formula, space group, system, functional, remark, result, measured
CuPt-ordered Ga0.5Al0.5As (11-20) surface, "R3m, no. 160", film 12.2 angstroms in thickness, PBE+D3(BJ), -, theoretical energy gap 1.03 eV, -
ordered CuGa0.5Al0.5O2, "P-3m1, no. 164", "V_Cu^{0}, 32 atoms per supercell", HSE06+D3(BJ), -, theoretical maximum gap around the Fermi energy 2.141 eV; theoretical energy separation between the highest filled and lowest empty states 0.000 eV; net spin magnetization integrated over the cell 1 Bohr magnetons; largest atomic spin magnetic moment 0.226 Bohr magnetons, "undoped CuGa0.5Al0.5O2 (alloy, R-3m): band gap 2.84 eV (optical absorption)"
Sn2ZnNi (10-10) surface, "P-3m1, no. 164", film 14.7 angstroms in thickness, LDA, -, density of states N(E) averaged over approximately E_F ± 0.2 eV 0.418 states/eV per atom, -
CrNbHfN3 (11-20) surface, "P3m1, no. 156", film 6.3 angstroms in thickness, r2SCAN, doubtful, theoretical energy gap 0.00 eV, -
SnGe2Te3, Cm, "(010) surface, 4.2 Å film", PET-MAD-S 1.6 (machine-learned potential), -, surface formation energy 0.20 J/m2, -
ordered Ga0.5Al1.5O3, "Cm, no. 8", "V_Al^{0} (site 3 of 3), 30-atom supercell, elemental reference states", PBE+D3(BJ), doubtful: it includes the strain energy of another functional's geometry, defect formation enthalpy ΔH_f 12.52 eV, -
Al5Ta3, "Pmmm, no. 47", -, PBE, -, unit cell dimension a 3.869 Å; lattice parameter b 4.084 Å; cell parameter along the c axis 8.316 Å, -
ordered Sc0.25Ga0.25Al0.5N, "Pm, no. 6", -, PBEsol, -, average electronic part of the relative permittivity 5.577; long-wavelength refractive index n_∞ averaged over polarisation directions 2.362, -
Zn3S2Se, "Cm, no. 8", "Sb_S (site 1 of 4), 12.5% Sb doping", vdW-DF-C09, doubtful, net spin magnetization integrated over the cell 0.305 Bohr magnetons; largest atomic spin magnetic moment 0.136 Bohr magnetons, -
ordered Ga0.75Al0.25N, "P-43m, no. 215", "Al_Ga^{0}, 32-atom supercell, elemental reference states", PBEsol, -, defect formation enthalpy ΔH_f -1.74 eV, -
rock-salt HfC, -, -, revPBE, -, density of states N(E) averaged over approximately E_F ± 0.4 eV 0.145 states/eV per atom, -
cubic Laves phase Al2Y, -, "Sn_Al, on 1 of 16 sublattice sites", PBEsol, -, substitution energy -0.10 eV, -
Zr2CaPbO6, "I-42m, no. 121", -, SevenNet-l3i5+D3(BJ) (machine-learned potential), -, heat of formation -2.87 eV/atom, -
ordered InSe0.5S0.5, "R3m, no. 160", "ultrathin sheet, 1 ML", PBE+rVV10L, doubtful, IP 6.12 eV, -
Ge2Si, Imma, -, r2SCAN, -, heat of formation 0.01 eV/atom, -
CrSiTe3, "R-3, no. 148", -, rev-vdW-DF2, -, unit cell dimension a 6.813 Å; cell parameter along the c axis 20.41 Å; volumetric mass density 5.621 g/cc; average nearest-neighbor distance 2.540 Å; average interlayer spacing 6.803 Å, "a = 6.747 Å (hexagonal), density 5.621 g/cm³ (hexagonal, calculated from X-ray cell)"
Sn2GeSe6, "C2/m, no. 12", "ultrathin sheet, 2-layer", r2SCAN, -, IP 6.12 eV, -
MnP-type PdGe, Pnma, -, optB88-vdW, doubtful: it includes the strain energy of another functional's geometry, heat of formation -0.34 eV/atom, -
boehmite (HAlO2), "Cmc2_1, no. 36", "ultrathin sheet, 2-layer", HSE06@PBE, -, CBM depth below vacuum 0.99 eV, -
Sc7La, "P-6m2, no. 187", -, LDA, doubtful: it includes the strain energy of another functional's geometry, heat of formation 0.08 eV/atom, -
In2NS, R-3m, "neutral S-on-N antisite, 28-atom cell", PBE+D3, -, density of states N(E) averaged over approximately E_F ± 0.4 eV 0.259 states/eV per atom, -
rock-salt InN, Fm-3m, "(001) surface, 11.8 Å film", LDA (VWN), doubtful: it includes the strain energy of another functional's geometry, surface formation energy 1.12 J/m2, -
AlTaTiC (11-20) surface, "P-3m1, no. 164", film 7.7 angstroms in thickness, PBE, -, density of states N(E) averaged over approximately E_F ± 0.2 eV 0.625 states/eV per atom, -
As2Se3, "C2/m, no. 12", "ultrathin sheet, 2-layer", PBE+D3(BJ), -, IP 5.13 eV, -